According to r²SCAN, NaRa$_{2}$OsO$_{6}$ (space group Fm$\bar{3}$m, #225) has a largest atomic magnetic moment of 0.45 μB, a μ$_{0M}$ of 0.08 T, an unsigned degree of spin polarisation at E$_{F}$ of 95 % and a min(E$_{non}$-FM) − E$_{FM}$ of 17 meV per magnetic atom.
At the r²SCAN level, Na3Fe2CuAs3 (space group Cmme) shows a largest atomic magnetic moment of 3.04 μB, a μ$_{0M}$ of 0.00 T and a min(E$_{non}$-FM) − E$_{FM}$ of -233 meV per magnetic atom.
According to r²SCAN, ThV2O6 (space group Cmmm) (remark: the magnetic order is undecided) has a largest atomic magnetic moment of 0.81 μB, a μ$_{0M}$ of 0.21 T, an unsigned degree of spin polarisation at E$_{F}$ of 100 % and a min(E$_{non}$-FM) − E$_{FM}$ of 0.0 meV per magnetic atom.
According to r²SCAN, GdNiBi (space group F$\bar{4}$3m, #216) has a largest atomic magnetic moment of 7.06 μB, a μ$_{0M}$ of 0.00 T and a min(E$_{non}$-FM) − E$_{FM}$ of -5.5 meV per magnetic atom.
According to r2SCAN+U, Be$_{2}$Ni$_{3}$F$_{13}$ (space group P$\bar{1}$, #2) (remark: the magnetic order is undecided) has a largest atomic magnetic moment of 1.02 μB, a μ$_{0M}$ of 0.17 T and a min(E$_{non}$-FM) − E$_{FM}$ of 0.0 meV per magnetic atom.
At the r²SCAN level, Gd$_{2}$LuAlS$_{6}$ (space group P2$_{1}$/c, #14) shows a largest atomic magnetic moment of 6.97 μB, a μ$_{0M}$ of 0.00 T and a min(E$_{non}$-FM) − E$_{FM}$ of -1 meV per magnetic atom.
According to r2SCAN+rVV10, NaTiSe$_{2}$ (space group R$\bar{3}$m, #166) (remark: the magnetic order is undecided) has a largest atomic magnetic moment of 0.84 μB, a μ$_{0M}$ of 0.00 T, an unsigned degree of spin polarisation at E$_{F}$ of 0.0 % and a min(E$_{non}$-FM) − E$_{FM}$ of -1 meV per magnetic atom.
At the HSE06 level, Li$_{2}$OsNbO$_{6}$ (space group R3, #146) shows a largest atomic magnetic moment of 1.34 μB, a μ$_{0M}$ of 0.00 T and a min(E$_{non}$-FM) − E$_{FM}$ of -58 meV per magnetic atom.
According to r²SCAN, VCo$_{2}$Pt$_{2}$ (space group P4/m, #83) has a largest atomic magnetic moment of 1.95 μB, a μ$_{0M}$ of 0.57 T and an unsigned degree of spin polarisation at E$_{F}$ of 42 %.
At the r2SCAN+U level, CoO2 (space group Pnnm) shows a largest atomic magnetic moment of 0.36 μB, a μ$_{0M}$ of 0.47 T, an unsigned degree of spin polarisation at E$_{F}$ of 100 % and a min(E$_{non}$-FM) − E$_{FM}$ of 25 meV per magnetic atom.
At the r²SCAN level, K$_{2}$RuO$_{4}$ (potassium ruthenate) (space group C2/m, #12) shows a largest atomic magnetic moment of 0.80 μB, a μ$_{0M}$ of 0.00 T and a min(E$_{non}$-FM) − E$_{FM}$ of -8.5 meV per magnetic atom.
At the r2SCAN+U level, MnZr2Cl6 (space group P3m1) shows a largest atomic magnetic moment of 4.45 μB, a μ$_{0M}$ of 0.00 T and a min(E$_{non}$-FM) − E$_{FM}$ of -9 meV per magnetic atom.
According to r²SCAN, PuS (space group R-3m) has a largest atomic magnetic moment of 4.88 μB, a μ$_{0M}$ of 0.00 T, an unsigned degree of spin polarisation at E$_{F}$ of 0.0 % and a min(E$_{non}$-FM) − E$_{FM}$ of -137.3 meV per magnetic atom.
At the r2SCAN+U+rVV10 level, Fe2CrBr6 (space group Pnnm) shows a largest atomic magnetic moment of 3.63 μB, a μ$_{0M}$ of 0.00 T and a min(E$_{non}$-FM) − E$_{FM}$ of -13 meV per magnetic atom.
At the r²SCAN level, GdTiMoN$_{4}$ (space group Cmc2$_{1}$, #36) shows a largest atomic magnetic moment of 6.87 μB, a μ$_{0M}$ of 1.03 T, an unsigned degree of spin polarisation at E$_{F}$ of 5 % and a min(E$_{non}$-FM) − E$_{FM}$ of 1 meV per magnetic atom.
According to r²SCAN, Cu$_{3}$Al$_{4}$ZrO$_{12}$ (space group Im$\bar{3}$, #204) (remark: the magnetic order is undecided) has a largest atomic magnetic moment of 0.24 μB, a μ$_{0M}$ of 0.07 T, an unsigned degree of spin polarisation at E$_{F}$ of 100 % and a min(E$_{non}$-FM) − E$_{FM}$ of 1 meV per magnetic atom.
At the r²SCAN level, NaAgOs$_{2}$O$_{6}$ (space group P2/c, #13) shows a largest atomic magnetic moment of 1.02 μB, a μ$_{0M}$ of 0.00 T and a min(E$_{non}$-FM) − E$_{FM}$ of -196 meV per magnetic atom.
According to r²SCAN, Ti$_{2}$Co$_{2}$Sn (space group P4/mbm, #127) (remark: the magnetic order is undecided) has a largest atomic magnetic moment of 1.34 μB, a μ$_{0M}$ of 0.06 T, an unsigned degree of spin polarisation at E$_{F}$ of 19 % and a min(E$_{non}$-FM) − E$_{FM}$ of -46 meV per magnetic atom.
According to PBE, MgCo$_{2}$ (space group Fd$\bar{3}$m, #227) has a largest atomic magnetic moment of 1.58 μB, a μ$_{0M}$ of 0.84 T, an unsigned degree of spin polarisation at E$_{F}$ of 64 % and a min(E$_{non}$-FM) − E$_{FM}$ of 69 meV per magnetic atom.
At the r²SCAN level, Nb$_{4}$Co$_{7}$Ga$_{2}$Ge$_{2}$ (space group Fmm2, #42) shows a largest atomic magnetic moment of 1.43 μB, a μ$_{0M}$ of 0.40 T, an unsigned degree of spin polarisation at E$_{F}$ of 100 % and a min(E$_{non}$-FM) − E$_{FM}$ of 46.2 meV per magnetic atom.
At the r²SCAN level, ThMn$_{2}$AlGe (space group I4mm, #107) shows a largest atomic magnetic moment of 3.64 μB, a μ$_{0M}$ of 0.00 T, an unsigned degree of spin polarisation at E$_{F}$ of 0.0 % and a min(E$_{non}$-FM) − E$_{FM}$ of -48 meV per magnetic atom.
According to r²SCAN, CuVS$_{2}$ (space group P31m, #157) has a largest atomic magnetic moment of 1.80 μB, a μ$_{0M}$ of 0.00 T and a min(E$_{non}$-FM) − E$_{FM}$ of -1 meV per magnetic atom.
At the r²SCAN level, ScOs$_{2}$O$_{6}$ (space group P4$_{2}$/mnm, #136) shows a largest atomic magnetic moment of 0.86 μB, a μ$_{0M}$ of 0.00 T, an unsigned degree of spin polarisation at E$_{F}$ of 0.0 % and a min(E$_{non}$-FM) − E$_{FM}$ of -111 meV per magnetic atom.
According to r²SCAN, CdVO$_{3}$ (space group R$\bar{3}$c, #167) has a largest atomic magnetic moment of 0.85 μB, a μ$_{0M}$ of 0.22 T, an unsigned degree of spin polarisation at E$_{F}$ of 100 % and a min(E$_{non}$-FM) − E$_{FM}$ of 4 meV per magnetic atom. As measured, CdVO3 (Pnma) has a net moment of 0.2 μB/atom (roughly, at 2 K, by SQUID magnetometry, on a polycrystal).